Calculated properties

- PbSnBi₂ (space group P3m1): DFT (LDA) (remark: doubtful: it includes the strain energy of another functional's geometry) formation energy 0.15 eV per atom
- wurtzite InN (space group P6₃mc): PET-MAD-S 1.6 (machine-learned potential) formation energy -0.13 eV per atom [experiment: formation enthalpy -4.2 kcal/mol (298 K)]
- NiCu₆Al (space group R3̄m): DFT (LDA) formation energy -0.06 eV per atom
- InSe (space group Pnnm): AM05 (remark: doubtful: it relaxed to a cell whose proportions differ from the given one's by over 8%) formation energy -0.51 eV per atom [experiment: InSe (phase not stated): formation enthalpy -28 kcal/mol (298 K)]
- chalcopyrite MgSiP₂ (space group I4̄2d): revTPSS (remark: doubtful: it includes the strain energy of another functional's geometry) formation energy -0.46 eV per atom
- LiTi2MnF10 (space group Fdd2): PBE+U formation energy -3.51 eV per atom
- In₃GaSb₄ (space group R3m): WC (remark: doubtful: it includes the strain energy of another functional's geometry) formation energy -0.08 eV per atom
- SmNi₄B₄ (space group P4₂/n): DFT (PBE) formation energy -0.40 eV per atom
- RbLiH₂ (space group P4/mmm): WC (remark: doubtful: it includes the strain energy of another functional's geometry) formation energy -0.02 eV per atom
- HNiS₂ (space group Cmcm): DFT (PBE) (remark: doubtful: it includes the strain energy of another functional's geometry) formation energy -0.17 eV per atom
- Sn₃SSeTe (space group P3m1): SevenNet-0 (machine-learned potential) formation energy -0.39 eV per atom
- Sr₂ZrTiO₆ (space group Fm3̄m): AM05 (remark: doubtful: it includes the strain energy of another functional's geometry) formation energy -3.34 eV per atom
- ScInN2 (space group Pmmm): revPBE (remark: doubtful: it includes the strain energy of another functional's geometry) formation energy -0.61 eV per atom
- LiPdAl₂ (space group Fm3̄m): SCAN formation energy -0.78 eV per atom
- RbBa₂V₃O₁₀ (space group P4/mmm): PBE+U formation energy -2.63 eV per atom
- In₄Al₃GaO₁₂ (space group R3): r²SCAN+D3(BJ) formation energy -2.41 eV per atom
- YSc₃InN₅ (space group R3m): r²SCAN+rVV10 (remark: doubtful: it includes the strain energy of another functional's geometry) formation energy -1.76 eV per atom
- ZnNTe₃ (space group C2/m): vdW-DF-cx (remark: doubtful: it includes the strain energy of another functional's geometry) formation energy 0.34 eV per atom
- DyV₃B₄O₁₂ (space group R32): PBE+U formation energy -2.91 eV per atom
- ZrAlInC (space group P6̄m2): DFT (LDA) (remark: doubtful: it includes the strain energy of another functional's geometry) formation energy -0.31 eV per atom
- InCu₇O₄ (space group C2/m): optB86b-vdW (remark: doubtful: it includes the strain energy of another functional's geometry) formation energy -0.50 eV per atom
- Zr₄SSeTe₆ (space group Pm): PET-MAD-S 1.6 (machine-learned potential) (remark: doubtful: it includes the strain energy of another functional's geometry) formation energy -1.09 eV per atom
- TiZr2TaSi4 (space group Pmm2): DFT (r2SCAN) (remark: doubtful: it includes the strain energy of another functional's geometry) formation energy -0.45 eV per atom
- NbO₂ (space group I4₁/amd): DFT (PBEsol) formation energy -2.63 eV per atom [experiment: NbO2 (I41/a): formation enthalpy -796 kJ/mol, or -2.75 eV/atom (298 K, thermochemical tables)]
- Ga₅AlP₃As₃ (space group Pmm2): DFT (PBEsol) formation energy -0.37 eV per atom
- VTa₂C₃ (space group P3̄m1): DFT (PBEsol) formation energy -0.59 eV per atom
- NiRhAl₂ (space group P4/mmm): PW91 formation energy -0.86 eV per atom
- Na₂SrV₂O₇ (space group I4/mmm): PBE+U formation energy -2.41 eV per atom
- zinc-blende SiSn: DFT (PBEsol) formation energy 0.14 eV per atom
- GaAlPSb (space group Pmm2): PET-OMat-S (machine-learned potential) formation energy -0.27 eV per atom
- W₃Ni (space group Pm3̄m): DFT (PBE) (remark: doubtful: it includes the strain energy of another functional's geometry) formation energy 0.19 eV per atom
- InAlSb2 (space group R3m): rSCAN (remark: doubtful: it includes the strain energy of another functional's geometry) formation energy -0.24 eV per atom